Computed values

rSCAN predicts that pentatitanium trisilicide (P63/mcm) has a density of states within about 0.4 eV of the Fermi level of 0.651 states/eV per atom. TASK predicts that scandium nickel phosphide (ScNi6P4) (P-6m2) has a density of states within about 0.4 eV of the Fermi level of 0.474 states/eV per atom. BLYP gives a neutral Pt antisite on the Sb site (next to 2 Ni, 1 Pt and 1 Sb) in platinum nickel antimonide (PtNiSb4) (P2/m) (24-atom cell) a density of states within about 0.4 eV of the Fermi level of 0.399 states/eV per atom. DFT-LDA gives Li substituting for Cu (6-fold site) in CuFeSb (R-3m) (1 in 8) a density of states within about 0.4 eV of the Fermi level of 0.757 states/eV per atom, a spin polarisation near the Fermi level of -39.47 %, a net spin moment of the cell of 13.62 μB and a largest spin moment on one atom of 1.860 μB. r2SCAN meta-GGA predicts that scandium nitride (Sc2N) (R-3m) has a density of states within about 0.4 eV of the Fermi level of 0.740 states/eV per atom. v2-sregTM gives titanium copper antimonide (Ti5CuSb3) (P63/mcm) a density of states within about 0.4 eV of the Fermi level of 0.728 states/eV per atom. HSE06 hybrid DFT predicts that Bi substituting for Si in YSi2 (P6/mmm) (1 in 16) has a density of states within about 0.4 eV of the Fermi level of 0.431 states/eV per atom. In the lab, HgCr2Se4 (Fd-3m) shows an ordered moment of 3 μB (for Cr, 2 K, saturation magnetization per Cr ion). r2SCAN meta-GGA predicts that mercury chromium selenide (Fd-3m) has a density of states within about 0.4 eV of the Fermi level of 0.094 states/eV per atom, a spin polarisation near the Fermi level of 60.19 % and a largest spin moment on one atom of 3.074 μB. DFT-LDA gives substitutional Zn on the Ni site in Mg-Ni-In compound MgNi2In4 (R-3m) (1 in 8) a density of states within about 0.4 eV of the Fermi level of 0.449 states/eV per atom. mTASK predicts that barium magnesium copper arsenide (BaMgCuAs2) (I-4m2) has a density of states within about 0.4 eV of the Fermi level of 0.457 states/eV per atom. HSE12s predicts that a neutral Pd antisite on the Au site (next to 5 Au and 5 Zr) in Zr-Pd-Au compound Zr2PdAu3 (P4mm) (24-atom cell) has a density of states within about 0.4 eV of the Fermi level of 0.308 states/eV per atom. DFT-LDA predicts that Ni substituting for Co in BaCoGa4 (Pmma) (1 in 4) has a density of states within about 0.4 eV of the Fermi level of 0.450 states/eV per atom. HSE06 hybrid DFT predicts that Nb substituting for Hf in HfNiP (Pnma) (1 in 8) has a density of states within about 0.4 eV of the Fermi level of 0.322 states/eV per atom. HISS predicts that substitutional Sb on the As site (8-fold site) in Ca6As3O2 (Fmmm) (1 in 9) has a density of states within about 0.4 eV of the Fermi level of 0.458 states/eV per atom. r2SCAN meta-GGA gives substitutional Mg on the In site in indium bismuthide (P4/nmm) (1 in 16) (remark: doubtful) a density of states within about 0.4 eV of the Fermi level of 0.321 states/eV per atom. HISS predicts that a neutral missing Au atom (site 1 of 4) in Au-Ga-Sn compound Au4Ga3Sn3 (P3m1) (40-atom cell) has a density of states within about 0.4 eV of the Fermi level of 0.298 states/eV per atom. DFT (PBEsol) gives the Fe-Co-Ni compound Fe3Co2Ni7 (C2) a density of states within about 0.4 eV of the Fermi level of 0.848 states/eV per atom, a spin polarisation near the Fermi level of -47.85 % and a largest spin moment on one atom of 2.747 μB. r²SCAN+SOC predicts that Bi substituting for Sb in Mg8LaSb6 (R-3) (1 in 12) has a density of states within about 0.4 eV of the Fermi level of 0.224 states/eV per atom. DFT (PBEsol) gives a neutral missing Ti atom in Ti-Rh-Bi compound Ti4RhBi2 (C2/c) (28-atom cell) (remark: doubtful: the average over energy may be far from the value at the Fermi level itself, and can even change the other way) a density of states within about 0.4 eV of the Fermi level of 1.072 states/eV per atom. GAM gives a neutral missing Ca atom (next to 3 Au and 4 Pt) in Ca-Pt-Au compound Ca2PtAu (Amm2) (24-atom cell) a density of states within about 0.4 eV of the Fermi level of 0.352 states/eV per atom. TM gives a neutral C interstitial in W2Cr2CN3 (P-6m2) (32-atom cell) a density of states within about 0.4 eV of the Fermi level of 0.597 states/eV per atom. r2SCAN meta-GGA gives substitutional Cd on the Ge site in titanium germanide (Ti5Ge3) (P63/mcm) (1 in 12) a density of states within about 0.4 eV of the Fermi level of 0.689 states/eV per atom. TM predicts that a neutral missing Sn atom (10-fold site) in Mg-Y-Sn compound MgYSn2 (I-42m) (32-atom cell) has a density of states within about 0.4 eV of the Fermi level of 0.377 states/eV per atom. DFT (PBEsol) predicts that a neutral missing Zr atom (next to 4 C and 2 N) in HfZr3CN3 (P4mm) (32-atom cell) has a density of states within about 0.4 eV of the Fermi level of 0.238 states/eV per atom. DFT (PBEsol) gives a neutral H interstitial in SrPtSb (P-6m2) (24-atom cell) a density of states within about 0.4 eV of the Fermi level of 0.487 states/eV per atom. r²SCAN+SOC gives Sn3Ge7Si6 (Cm) a density of states within about 0.4 eV of the Fermi level of 0.048 states/eV per atom. r2SCAN meta-GGA predicts that substitutional La on the Sr site (9-fold site) in Sr-Ag-In compound Sr5Ag2In (Fmmm) (1 in 20) has a density of states within about 0.4 eV of the Fermi level of 0.787 states/eV per atom. TM gives Si substituting for Cu in Cu2GeS3 (Imm2) (25% Si) a density of states within about 0.4 eV of the Fermi level of 0.348 states/eV per atom. r2SCAN meta-GGA gives a neutral Cu-on-Co antisite in IrCoCu2Al6 (P3m1) (40-atom cell) a density of states within about 0.4 eV of the Fermi level of 0.224 states/eV per atom. DFT-LDA gives Zn substituting for In (site 1 of 2) in In2Al4N3P3 (P1) (1 in 4) a density of states within about 0.4 eV of the Fermi level of 0.125 states/eV per atom. mBEEF predicts that a neutral Ti antisite on the Si site (site 2 of 2) in Ti2Si2MoC5 (R3m) (40-atom cell) has a density of states within about 0.4 eV of the Fermi level of 0.297 states/eV per atom. r2SCAN meta-GGA predicts that a neutral missing Si atom (9-fold site) in yttrium gallium silicide (Y3GaSi3) (Imm2) (35-atom cell) has a density of states within about 0.4 eV of the Fermi level of 0.499 states/eV per atom.